Al2CdGeN4 (space group Cmc21, orthorhombic) / r²SCAN / magnetic moment 0.0 Bohr magnetons per atom
vacancy-ordered double perovskite Cs2TeCl6 (space group Fm-3m) / an optimally tuned hybrid with spin-orbit coupling / calculated energy band gap 4.3 eV [measured: optical gap 3.15 eV (powder, 300 K, UV-vis absorption)]